DFT results

Mg2PbGeP4 (I-4), on the lattice of Mg2PbGeAs4
functional: r2SCAN meta-GGA
calculated Eg (direct): 0.862 eV

InGaO3 II, +2.25% shear strain between [0001] and [11-20]
functional: HSE12
calculated Eg (direct): 4.026 eV
lab value: unstrained InGaO3 (β-Ga2O3 type, C2/m): band gap 3.3 eV (approximate)

CaSnS3 (R-3c)
functional: MGGAC
calculated Eg (direct): 1.161 eV
lab value: CaSnS3 (orthorhombic, Pnma): band gap 1.72 eV (film)

SiBr4 (I-43m)
functional: DFT-LDA
calculated Eg (direct): 4.333 eV

ordered Si0.125Ge0.875 (P3m1)
functional: r2SCAN meta-GGA
calculated Eg (direct): 0.373 eV

CuInSiS4 (I-4), -0.5% biaxial strain in the (001) plane
functional: vdW-DF-cx
calculated Eg (direct): 1.667 eV

Se2Te (C2)
functional: r²SCAN+D3(BJ)
remark: doubtful: it relaxed to a cell whose proportions differ from the given one's by over 8%
calculated Eg (direct): 0.904 eV

LiCdInSe3 (Cm), +1.2% biaxial strain in the (001) plane
functional: HSE06 hybrid DFT
calculated Eg (direct): 2.013 eV

ordered Cd0.6Hg0.4Se (R3m), +1% biaxial strain in the (10-10) plane, other dimensions held
functional: r²SCAN+D4
remark: doubtful: the gap is so narrow that the bands may be crossed or inverted
calculated Eg (direct): 0.140 eV

Ag3BiS2Te2 (C2)
functional: HISS
remark: doubtful
calculated Eg (direct): 0.413 eV

ordered Zn0.5Mg0.5Se0.25Te0.75 (R3m)
functional: HSE06 hybrid DFT
calculated Eg (direct): 2.409 eV

LaPdAs (F-43m), on the lattice of LaPdSb
functional: B1WC
calculated Eg (direct): 0.921 eV

ordered NaSe0.75S0.25 (P3m1)
functional: DFT (PBEsol)
calculated Eg (direct): 0.581 eV

IF3 (Cmc21)
functional: DSH
remark: doubtful: the cell's symmetry or starting geometry may have kept it from a lower structure
calculated Eg (direct): 5.117 eV

CuGaSTe (I212121)
functional: revM11
calculated Eg (direct): 5.811 eV

ordered InP0.5As0.5 (R3m), +2% biaxial strain in the (0001) plane
functional: PBEsol+D3
remark: doubtful: the gap is so narrow that the bands may be crossed or inverted
calculated Eg (direct): 0.097 eV

LiCd2GaS4 (I-42m), +3% biaxial strain in the (001) plane, other dimensions held
functional: HSE03
calculated Eg (direct): 2.672 eV
strain energy: 12.79 meV per atom
average in-plane normal stress (+ tensile, − compressive): 2.807 GPa

tetragonal YPO4
functional: AM05
calculated Eg (direct): 6.124 eV
lab value: optical gap 8.55 eV (powder, 7 K, exciton peak in VUV luminescence excitation spectrum)

CdZn3Ge2O8 (R-3m), on the lattice of CdZn3Sn2O8
functional: r2SCAN meta-GGA
calculated Eg (direct): 1.224 eV

BaAl2ZrO6 (P-3m1), on the lattice of PbAl2ZrO6
functional: B1WC
calculated Eg (direct): 3.764 eV

α-GeTe
functional: HSE06 hybrid DFT
calculated Eg (direct): 1.074 eV

Li4OBrI (I4mm)
functional: r2SCAN meta-GGA
calculated Eg (direct): 5.356 eV

Sn7S2Se2Te3 (C2/m), on the lattice of Pb7S2Se2Te3
functional: r2SCAN meta-GGA
remark: doubtful: the gap is so narrow that the bands may be crossed or inverted
calculated Eg (direct): 0.121 eV

InAlO3 (R-3)
functional: SCAN
calculated Eg (direct): 3.461 eV